Calculated properties

1. VMo2O8 (vanadium molybdenum oxide) (space group P-3m1): MACE-MPA-0 (machine-learned potential) (remark: doubtful: it relaxed to a cell whose proportions differ from the given one's by over 8%) lowest optical phonon frequency at Γ (imaginary shown as negative) 37.72 1/cm
2. ZnSe (space group R3m): HSE06 incompressibility 62 GPa; vs experiment: ZnSe (F-43m): bulk modulus = 62.4 GPa
3. scheelite-type CaSeO4: PBEsol a 5.054 Å, lattice constant c 11.59 Å, crystallographic density D_x 4.107 g/cc, mean nearest-neighbor separation 1.794 Å; vs experiment: a = 5.054, c = 11.678 Å (single crystal, single-crystal X-ray diffraction), density = 3.93 g/cm³ (tetragonal)
4. intermetallic MgTa3Fe8 (space group R3m): MACE-MPA-0 (machine-learned potential) incompressibility 183 GPa
5. ordered SnCdS1.5Se0.5 (space group Pmm2): PBEsol atomic volume 29.6 Å³ per atom
6. intermetallic CdSnBi2 (space group Fm-3m), at 3 GPa: HSEsol theoretical band gap 0.00 eV
7. PtNa2C6N6 (space group P-31m), +1% biaxial strain in the (0001) plane: PET-OMAD-S (machine-learned potential) strain energy 0.205 meV per atom, avg. in-plane stress (+ = tension) 0.198 GPa
8. Mg2CdCl6 (magnesium cadmium chloride) (space group C2/m): HSE06+D3 atomic volume 23.8 Å³ per atom
9. ZrTi2Pt3Si3 (zirconium titanium platinum silicide) (space group P3m1): GLLB-SC average electron effective mass 0.53 m₀
10. intermetallic Cr5Ir (space group P4/mmm), +3% biaxial strain in the (001) plane, other dimensions held: r2SCAN (remark: doubtful) theoretical band gap 0.00 eV
11. CaFePtSi2 (calcium iron platinum silicide) (space group I-4m2): PBEsol electronic density of states near the Fermi level (within about 0.2 eV) 0.431 states/eV per atom
12. ZnMg3CsPAs2 (space group Pmm2), -1.5% biaxial strain in the (010) plane: GAM (remark: doubtful) directional harmonic mean hole mass ⟨1/m_h*⟩⁻¹ 0.420 m₀
13. Bi2WO6 (bismuth tungsten oxide) (space group Aea2), -1.5% biaxial strain in the (001) plane: r2SCAN atomic volume 13.6 Å³ per atom; vs experiment: unstrained Bi2WO6 (Pca21): volume = 13.53 Å³/atom (296 K, diffraction)
14. PtNO2F6 (space group Cmmm), at 8 GPa: rev-vdW-DF2 electronic density of states near the Fermi level (within about 0.2 eV) 0.643 states/eV per atom, spin polarization P close to the Fermi level -56.11 %, largest local spin magnetic moment μ_spin 0.421 μ_B
15. intermetallic MoPt (space group Pmma), +3% biaxial strain in the (001) plane, other dimensions held: HSE06 theoretical band gap 0.00 eV
16. RuFe2ZnC (ruthenium iron zinc carbide) (space group P4/mmm), at 15 GPa: PBEsol a 3.683 Å, lattice constant c 3.902 Å, crystallographic density D_x 9.102 g/cc, mean nearest-neighbor separation 2.016 Å, shortest C–neighbor distance in the first coordination shell 1.842 Å, distance from carbon to the furthest atom in its first coordination sphere 1.951 Å